Calculated properties

When Fe2Co3Ni3 (P-4m2) (+2.25% biaxial strain in the (001) plane) is calculated with PBEsol, the magnetic moment is 1.49 μB/atom. We ran r2SCAN on tetragonal GaN5Sc4 (I4/m) (remark: without LO-TO splitting) and found that its top zone-centre optical mode is 585 cm^-1. When rhombohedral SO3 (sulphur trioxide) (R-3c) is calculated with PBE, the D_calc is 4.104 g cm⁻³, the average nearest-neighbour interatomic distance is 1.700 angstrom, the cell length a is 4.421 angstrom, the c is 11.48 angstrom and the ⟨d⟩ from the S site to its 6 NNs is 1.700 angstrom. In experiments on SO3 (phase not stated), the density is 2.29 g/cm³ (298 K). We ran MACE-MPA-0 (machine-learned potential) on tetragonal Mg2O6TiZr (I4mm) and found that its formation energy from the elements is -2.90 eV/atom. When AuCu3-type In3Y (Pm-3m) is calculated with PBE, the Poisson's ratio (Voigt–Reuss–Hill average) is 0.298, the polycrystalline longitudinal sound velocity is 3.500 km/s, the shear sound speed (polycrystalline) is 1.878 km/s and the Debye temperature from elastic constants is 213.0 K. We ran HSE06@PBE on a sheet of WMoO6 (-2.4% uniaxial strain along a shortest lattice vector) (remark: doubtful) and found that its E_vac − E_CBM is 6.27 eV. We ran PBEsol on CuPt-ordered Ga2PAs (R3m) (remark: without LO-TO splitting) and found that its top zone-centre optical mode is 357 cm^-1. We ran PBEsol on monoclinic Ga3N8V3 (Pm) (+1.5% [001] uniaxial strain) and found that its cell length a is 7.690 angstrom, its b is 3.175 angstrom, its c is 8.080 angstrom, its D_calc is 4.489 g cm⁻³, its average nearest-neighbour interatomic distance is 1.821 angstrom and its shortest center-to-vertex distance in the Ga coordination polyhedron is 1.892 angstrom. We ran revPBE on AgCu2Au (P3m1) (+2.4% biaxial strain in the (10-10) plane, other dimensions held) and found that its mean density of states in a window of roughly ±0.2 eV centred on E_F is 0.309 states/eV per atom, its average Fermi velocity is 10.98 10⁵ m/s and its mean in-plane stress σ_∥ (positive = tensile) is 4.734 GPa. When monoclinic CdSe2Te2Zn3 (Pm) (under an applied pressure of 1.5 GPa) is calculated with LDA (remark: doubtful), the orientationally averaged effective hole mass (harmonic average) is 0.436 m0. We ran r2SCAN on Mg2Zn3O5 (R-3m) and found that its orientationally averaged effective hole mass (harmonic average) is 1.246 m0. We ran PET-OMat-S (machine-learned potential) on tetragonal Hf2N5Ti2V (I4/mmm) (under an applied pressure of 4 GPa) and found that its volume is 10.3 A^3/atom. We ran PBE on orthorhombic Hf2KLaO6 (Pmm2) and found that its computed minimum vertical band gap is 3.817 eV. We ran PBEsol on cubic Cu2O (copper(I) oxide) (Pn-3m) (+3% [111] uniaxial strain) and found that its volume is 12.8 A^3/atom. As measured, unstrained Cu2O (Pn-3m) has a volume of 12.97 Å³/atom (diffraction). When rhombohedral BiFeO3 (R3c) (+3% uniaxial strain along [0001]) is calculated with rSCAN (remark: not the ground state), the volume is 12.9 A^3/atom. Measurements on unstrained BiFeO3 (R3c) find a volume of 12.46 Å³/atom (298 K, diffraction). We ran PW91 on tetragonal Co3Fe2Ni2Pt7 (P4mm) and found that its mean density of states in a window of roughly ±0.4 eV centred on E_F is 1.113 states/eV per atom, its spin polarisation near the Fermi level is -40.36 % and its highest spin moment of any atom is 2.813 μB.